Simulation summary

tetragonal Na2BaNBr (P4/mmm), on the lattice of Na2BaNI by PET-OMat-S (machine-learned potential) => G_VRH 15.50 GPa, VRH-averaged elastic modulus E 37.14 GPa, C11 35.87 GPa, C12 6.71 GPa, C13 14.12 GPa, C33 46.90 GPa
In2GaPAs2 (Cm), -1% biaxial strain in the (001) plane by DFT-PBEsol => E_strain 1.727 meV atom⁻¹, half-trace of the in-plane stress tensor (compression negative) -1.105 GPa
fct iron platinum by DFT-PBE => volume 14.0 Å³ per atom [experiment: volume 13.70 Å³/atom (diffraction)]
orthorhombic SrMnCr4O8 (Imm2) by PBE+U => ΔHf -2.21 eV atom⁻¹
copper dichloride, two-dimensional structure, +3% uniaxial strain in its plane, at right angles to a shortest lattice vector by DFT-r2SCAN (remark: doubtful) => magnetic moment per atom 0.33 Bohr magnetons per atom
orthorhombic W2MoO9 (Cmmm), +3% biaxial strain in the (100) plane by DFT-PBEsol => a 7.319 Å, b lattice parameter 13.15 Å, unit-cell edge length c 3.906 Å, mass density 5.368 g/cm^3, mean NN distance 1.920 Å, shortest bond length from O to its first coordination sphere 1.887 Å
fcc cobalt metal by DFT-r2SCAN => C12 177.3 GPa, C44 171.1 GPa, maximum local spin moment 1.870 μ_B [experiment: C12 160 GPa (298 K), C44 92 GPa (298 K); Co (cubic close-packed (fcc), nanocrystalline, Fm-3m): ordered moment 1.8 μB (film, 21.6 nm, for Co, 300 K, SQUID magnetometry)]
tetragonal Ba2ZnH6 (I4/mmm) by DFT-HSE06 => computed direct band gap 3.554 eV
tetragonal SrPbZrHfO6 (I-4) by MACE-MPA-0+D3(BJ) (machine-learned potential) => volume 14.1 Å³ per atom
AgCu2In (F-43m) by DFT-r2SCAN => density of electronic states g(E) within roughly 0.2 eV on either side of the Fermi level 0.265 states/eV per atom, average Fermi velocity 13.21 10⁵ m/s
tetragonal ZrNbN2 (P4/mmm), +2% uniaxial strain along [001] by LAK => density of electronic states g(E) within roughly 0.2 eV on either side of the Fermi level 0.421 states/eV per atom
monoclinic ordered GeS0.5Se1.5 (C2), -1.2% biaxial strain in the (001) plane by SevenNet-0 (machine-learned potential) => volume 28.0 Å³ per atom
cubic ScCoTe (F-43m) by DFT-PBEsol => volume 17.8 Å³ per atom
tetragonal CoNi4Si10 (I4/mmm), -2% biaxial strain in the (001) plane by PET-OMat-S (machine-learned potential) => volume 13.0 Å³ per atom
Ru4Ge3Si (R3), -2% biaxial strain in the (0001) plane by DFT-r2SCAN => strain perpendicular to the (0001) plane 1.261 %
rhombohedral In2GaAlS6 (R3) by PBE+D2 => me* 0.09 m0
AuCuMn2Sb2 (Cm), +0.5% uniaxial strain along [001] by DFT-PBE => longest Mn bond length in the first coordination shell 3.278 Å, avg. transverse strain εT -0.189 %
GeSb2Se4, two-dimensional structure by HSEsol (remark: doubtful) => VBM depth below vacuum 5.11 eV
tetragonal BaC2 (I4/mmm) by B3PW91 => computed direct band gap 3.748 eV
monoclinic Sn2HfRuO6 (C2/m) by MACE-MPA-0 (machine-learned potential) => G_VRH 56.75 GPa, VRH-averaged elastic modulus E 153.6 GPa
monoclinic GeS2O6 (P2_1/c) by DFT-PBE => ΔHf -1.22 eV atom⁻¹
La2TiGaO6 (P4/mmm) by MS2 => computed electronic band gap 0.00 eV
orthorhombic Ti2PtPdSi2 (Pmn2_1) by DFT-PBEsol (remark: doubtful: it includes the strain energy of another functional's geometry) => ΔHf -1.01 eV atom⁻¹
Bi3SbTe6, sheet, +2.4% uniaxial strain along a shortest lattice vector by revPBE+D3(BJ) => VBM depth below vacuum 5.11 eV
Na2TiMoO6 (R3), -1.5% biaxial strain in the (0001) plane by DFT (LDA) => E_strain 4.636 meV atom⁻¹, half-trace of the in-plane stress tensor (compression negative) -4.636 GPa
rhombohedral Ta4Mo2RuCo (R-3m) by MACE-MPA-0 (machine-learned potential) => ΔHf -0.27 eV atom⁻¹
hexagonal VFeB (P-62m) by revPBE (remark: doubtful) => magnetic moment per atom 0.18 Bohr magnetons per atom
tetragonal ordered CdSe0.2Te0.8 (I4/mmm) by DFT-PBEsol => a 4.192 Å, unit-cell edge length c 29.78 Å, mass density 7.307 g/cm^3, mean NN distance 2.902 Å, shortest bond length from Cd to its first coordination sphere 2.798 Å, longest Cd bond length in the first coordination shell 3.097 Å
trigonal ordered Cd0.5Zn0.5Se (P3m1) by DFT-PBE => me* 0.08 m0
tetragonal ordered CsCl0.5Br0.5 (P4/mmm) by SCAN => volume 37.4 Å³ per atom
hexagonal Cs2Zn3N2O (P6/mmm) by SevenNet-l3i5 (machine-learned potential) => ΔHf -0.01 eV atom⁻¹
ordered Zr0.5Ti0.5Te2, two-dimensional structure, +1.5% biaxial strain in its plane by DFT (LDA) (remark: doubtful) => density of electronic states g(E) within roughly 0.2 eV on either side of the Fermi level 0.325 states/eV per atom